Mg2Si in Fm-3m
functional: optB88-vdW
longitudinal sound speed c_l: 7.62 km s⁻¹
shear sound velocity: 4.81 km s⁻¹
T_D: 568 K
experiment: Debye temperature = 450 K (300 K)

AlV2C MAX phase in P6_3/mmc
functional: RPBE
modulus of elasticity in shear (isotropic): 128 GPa
effective isotropic Young modulus Y: 305 GPa
Poisson's ratio (polycrystalline average): 0.190
elastic modulus C11: 324 GPa
elastic modulus C12: 68.2 GPa
elastic modulus C13: 95.4 GPa
experiment: shear modulus = 116 GPa (polycrystal, ultrasonic speeds of sound), Young's modulus = 277 GPa (polycrystal, sound velocity), Poisson's ratio = 0.2 (211 MAX phase)

monoclinic LaPO4
functional: PBE+D3
static dielectric constant ε_0: 13
experiment: static permittivity = 11.1 (ceramic, microwave frequency)

AgTaO3 in R3c
functional: rev-vdW-DF2
mean atomic volume: 12 Å3/atom
experiment: volume = 12.10 Å³/atom (diffraction)

Cu2CeSi2 in I4/mmm
functional: vdW-DF3-opt2
Ce spin moment: 0.45 μB
experiment: ordered moment = 0.1 μB (for Ce, spin-density wave, stoichiometric, approximate, neutron scattering)

C-type Dy2O3, structure from r2SCAN relaxation
functional: r2SCANh
remark: 4f levels left out
calculated energy band gap: 5.3 eV
experiment: band gap = 4.9 eV (optical edge)

InKS2 in C2/c
functional: HSE06
calculated E_g^dir: 3.22 eV

CrF2 in P2_1/c
functional: PBE0
Cr spin moment: 3.12 μB
experiment: ordered moment = 3.96 μB (distorted rutile, for Cr)

monazite CePO4
functional: r2SCAN+D4
enthalpy of formation: -3.3 eV/atom
experiment: formation enthalpy = -1942.6 kJ/mol (monazite, 298 K)

MgTe2O5 in Pbcn
functional: PBE0
static dielectric constant ε_0: 14
experiment: static permittivity = 10.5 (ceramic, at 5.3 GHz)

skutterudite CoAs3 in Im-3
functional: PBE
mean atomic volume: 18 Å3/atom
experiment: volume = 17.20 Å³/atom (diffraction)

VOCl in Pmmn
functional: HSE06
calculated E_g^dir: 3.12 eV
experiment: band gap = 2.0 eV (orthorhombic layered oxyhalide (FeOCl type), optical absorption)

LuAg2 in I4/mmm
functional: HSEsol
mean atomic volume: 20 Å3/atom

In3Pd2 in P-3m1
functional: AM05
enthalpy of formation: -0.5 eV/atom
experiment: formation enthalpy = -276.1 kJ/mol (powder, 320 K, tin solution calorimetry)

Pd2Ga in Pnma
functional: vdW-DF3-opt2
unit-cell parameter a: 5.528 angstrom
unit-cell parameter b: 4.071 angstrom
c lattice constant: 7.833 angstrom
experiment: a = 5.483, b = 4.056, c = 7.786 Å (295 K, diffraction, on the paper's own axes)

Ba2HgS5 in Pnma
functional: vdW-DF2
mean atomic volume: 30 Å3/atom
experiment: volume = 27.67 Å³/atom (293 K, diffraction)